First-principles data

NaBaTiBiO6 in F-43m was studied in MACE-MPA-0 (machine-learned potential), where its compression modulus equals 127 GPa. MnIn₂AlO₆ in R3, No. 146 was studied in GGA-PBEsol, where its magnetic moment per atom equals 0.40 Bohr magnetons per atom. C₃H₅AuClN in P2₁/m, No. 11 was studied in optB88-vdW (remark: doubtful: it includes the strain energy of another functional's geometry), where its E_form equals -0.14 eV per atom. CoZr₄N₅ in I4/m, No. 87 was studied in r²SCAN (remark: not the ground state), where its electronic DOS in a window of about ±0.2 eV centered on the Fermi energy equals 0.225 states/eV per atom, its spin polarisation near the Fermi level equals 0.13 % and its highest spin magnetic moment among all atomic sites equals 2.128 Bohr magnetons. Within r2SCAN+D3(BJ), copper metasilicate in Pmma, No. 51 (remark: not the ground state) is found to have a volume of 11.2 A^3/atom. In experiments on CuSiO3 (R-3), the volume is 15.50 Å³/atom (diffraction). MnOs₃Al₂ in Cmmm, No. 65 (under 8 GPa) was studied in CHGNet 0.3.0 (machine-learned potential), where its volume equals 13.2 A^3/atom. Within TPSS, Fe7Ga in I4/mmm is found to have a magnetic moment per atom of 2.08 Bohr magnetons per atom. Within PET-OMat-S (machine-learned potential), Fe₂AuNi₄ in Imm2, No. 44 (remark: without LO-TO splitting) is found to have a highest optical phonon frequency at Γ of 260 cm-1. Within r²SCAN, Ni₃Te₄ in C2/m, No. 12 is found to have a density of 8.007 g/cm^3, a mean distance to the closest neighbouring atom of 2.606 Å, an a-axis lattice constant of 12.64 Å, a b-axis lattice constant of 3.955 Å, a unit-cell parameter c of 6.713 Å and an angle between the a and c axes of the conventional cell of 122.0 degrees. CdCN2 in I-42d was studied in PET-OMAD-S (machine-learned potential), where its E_form equals 0.08 eV per atom. C₈H₁₈N₂O₄ in C2/m, No. 12 was studied in GW (G0W0@r2SCAN), where its calculated energy gap equals 8.26 eV. Within HSE, K₂BaSnI₆ in R3, No. 146 (under 1 GPa) is found to have a volume of 46.5 A^3/atom. K₃In₂Br₅ in I4/mmm, No. 139 was studied in vdW-DF-cx (remark: doubtful: it includes the strain energy of another functional's geometry), where its E_form equals -1.65 eV per atom. Within r2SCAN+rVV10, ordered Sn₀.₅Si₂.₅C in Pmm2, No. 25 (remark: doubtful: it includes the strain energy of another functional's geometry) is found to have an E_form of 0.53 eV per atom. Within HSE, SnSi₈C in R3m, No. 160 (under uniaxial strain of -1.6% in the [112̄0] direction) is found to have a volume of 19.2 A^3/atom. germanium dioxide in C2/m, No. 12 (+1% axial strain along [001] at fixed cross-section) was studied in DD-RSH-CAM+SOC, where its calculated energy gap equals 9.42 eV. Experimentally, unstrained GeO2 (rutile, P42/mnm) has a band gap of 4.68 eV. C₄F₆ in R3̄m, No. 166 (under 6 GPa) was studied in M08-SO, where its calculated energy gap equals 10.51 eV. C₂N₄O₄Te₃ in C2/c, No. 15 (+2.4% axial strain along [010] at fixed cross-section) was studied in HSE06+D3, where its calculated energy gap equals 1.40 eV. Within HISS, Ni₃InSnS₂ in R3̄m, No. 166 ((0001)-plane biaxial strain: -1.5%) is found to have an electronic DOS in a window of about ±0.2 eV centered on the Fermi energy of 0.266 states/eV per atom, an E_strained − E_unstrained of 3.689 meV/atom and a ⟨σ_∥⟩ (tension positive) of -2.538 GPa. Within GGA-PBEsol, AcInOSe₂ in P4/nmm, No. 129 is found to have a wavenumber of the lowest-lying optical phonon at the Brillouin zone centre (negative if imaginary) of -58.91 cm-1. Within HSE06+BSE, strontium oxide in P6₃/mmc, No. 194 ((112̄0)-plane biaxial strain: +2%) is found to have a reflectance at 589 nm of 12.63 % and a RI at 589 nm of 2.103. As measured, unstrained SrO (Fm-3m) has a refractive index of 1.8695 (at 600 nm). Within HSEsol, MgCu₂TiO₄ in I4̄, No. 82 is found to have a calculated minimum direct band gap of 2.029 eV. HgMg₃Se₂Te₂ in R3m, No. 160 was studied in MACE-MPA-0 (machine-learned potential), where its stiffness matrix element C44 equals 11.10 GPa, its Poisson's ratio (Voigt–Reuss–Hill average) equals 0.339, its aggregate compressional wave velocity V_P equals 3.542 km/s, its polycrystalline shear wave velocity equals 1.750 km/s and its Debye temperature from elastic constants equals 185.2 K. Within TASK, LaGeO₂Br in I4mm, No. 107 is found to have a calculated minimum direct band gap of 3.990 eV.